TiZrS₂Se₂ (P3m1), (0001) in-plane biaxial strain of -3%, no out-of-plane cell relaxation; DFT-LDA; calculated band gap: 0.00 eV
SnCd₂Pb₂Te₅ (R3m); HSEsol (remark: doubtful: the gap is so narrow that the bands may be crossed or inverted); calculated Eg^dir: 0.909 eV
Zn₂LiNa₃S₄ (Imm2), at 20 GPa; DFT-LDA (remark: doubtful); directional harmonic mean hole mass ⟨1/mh*⟩⁻¹: 0.609 m_e
WC (P6₃mc), (0001) in-plane biaxial strain of +1%; DFT (PBEsol); atomic volume: 12.5 Å^3/atom; vs experimental value: unstrained WC (P-6m2): volume = 10.38 Å³/atom (300 K, diffraction)
NbZrHf₂N₄ (Cmmm), under uniaxial strain of -3% in the [001] direction; PET-OMAD-S (machine-learned potential); strain energy per atom: 9.804 meV/atom; uniaxial tensile stress (negative in compression): -9.555 GPa
ordered ZnSe₀.₂₅Te₀.₇₅ (Pm); DFT (PBEsol) (remark: doubtful); average high-frequency dielectric constant: 8.546; isotropically averaged refractive index n(λ → ∞): 2.923
Pb₂Ti₂Ca (P4/nmm); SevenNet-0 (machine-learned potential); atomic volume: 26.5 Å^3/atom
GaYSb₂ (C222₁); DFT (PBEsol); D_calc: 6.788 g/cm³; avg. NN distance rNN: 2.857 Å; lattice constant a: 4.231 Å; lattice constant b: 21.64 Å; length of lattice vector c: 4.297 Å; mean bond length between the Y site and its 10 nearest neighbours: 3.203 Å
ZnCdMgO₃ (P3m1); r2SCAN meta-GGA; atomic volume: 13.3 Å^3/atom
ZrTiPTe₂, freestanding sheet, +4.8% in-plane uniaxial strain perpendicular to the shortest lattice vector; rSCAN; E_vac − EF: 5.21 eV
Nb3MoRu4 (Pmmm); LAK; calculated band gap: 0.00 eV
2H-TaS₂, at 3 GPa; PBE+D3(BJ); frequency of the lowest Γ-point optical mode (negative values denote imaginary frequencies): 24.18 cm⁻¹
ordered Hf₀.₅Zr₀.₅H₂ (P4/mmm); PET-MAD-S 1.6 (machine-learned potential); atomic volume: 9.0 Å^3/atom
chalcopyrite-type SnZnSb₂, at 1 GPa; r2SCAN meta-GGA; volumetric change: -1.981 %
WTi (R3); r2SCAN meta-GGA; atomic volume: 16.3 Å^3/atom
TiCu₂Ni (F-43m), fixed AgCu₂Ti cell; DFT (PBE); avg. NN distance rNN: 2.669 Å; mean bond length between the Ni site and its 8 nearest neighbours: 2.669 Å
zinc-blende CdSe (F-43m); DFT (PBE); B0: 45 GPa; vs experimental value: CdSe (wurtzite, P63mc): bulk modulus = 53 GPa
TiVO4 (I-4m2), started as Pmn21; r2SCAN meta-GGA; maximum site-projected spin moment: 0.833 μ_B
RuLaSr₂O₆ (R-3); r2SCAN meta-GGA; lattice constant a: 6.030 Å; length of lattice vector c: 14.10 Å; D_calc: 5.736 g/cm³; avg. NN distance rNN: 2.117 Å
TaBiPb₂O₆ (Amm2), under +1.12% shear between [001] and [100]; r2SCAN meta-GGA; electron band mass: 0.57 m_e
antiperovskite GaMn₃C, AFM, alternating (111) planes; DFT (PBEsol); atomic volume: 10.7 Å^3/atom; vs experimental value: GaMn3C (Pm-3m): volume = 11.83 Å³/atom (diffraction)
ordered InP₀.₅Sb₀.₅ (R3m), at 1 GPa; DFT (PBE); density of states within about 0.2 eV of the Fermi energy: 0.056 states/eV per atom
ordered Sc₀.₆In₀.₄N (I4/mmm), (001) in-plane biaxial strain of -1%; DFT (PBEsol); atomic volume: 11.6 Å^3/atom
Li2AgAl (Fm-3m); PET-MAD-S 1.6 (machine-learned potential); Hill shear modulus: 17.67 GPa; E_Hill: 46.35 GPa; c11: 44.18 GPa; c12: 39.40 GPa; c44: 48.05 GPa; Poisson's ratio from the Hill-averaged bulk and shear moduli: 0.311
TaMo3S8 (P-6m2); PBE+D3(BJ); lattice constant a: 3.188 Å; length of lattice vector c: 24.04 Å; D_calc: 5.692 g/cm³; avg. NN distance rNN: 2.416 Å; distance from molybdenum to the closest atom in its first coordination shell: 2.406 Å; longest center-to-vertex distance in the Mo coordination polyhedron: 2.407 Å
AlGaLi₂O₄ (C2/m), (001) in-plane biaxial strain of +1%; DFT (PBEsol); calculated Eg^dir: 4.675 eV
Hf₃Ge₃N₈ (C2); PET-MAD-S 1.6 (machine-learned potential); B0: 149 GPa
ZnTe (F-43m); r2SCAN meta-GGA; atomic volume: 28.3 Å^3/atom; vs experimental value: volume = 28.22 Å³/atom (diffraction)
Fe2CoNiB2 (Pma2); DFT (PBEsol); net magnetization: 0.71 μB/atom
TaNi3 (Pmmn); EAM (force field); atomic volume: 11.9 Å^3/atom; vs experimental value: volume = 12.22 Å³/atom (diffraction)
MoReS2Te2 (Imm2), +1% biaxial strain in the (001) plane; PET-OMAD-S (machine-learned potential); strain energy per atom: 1.229 meV/atom; average in-plane stress (σxx + σyy)/2 (tensile > 0): 0.899 GPa
Al₂GaP₃ (Cc); DFT (PBEsol); ΔEf: -0.51 eV atom⁻¹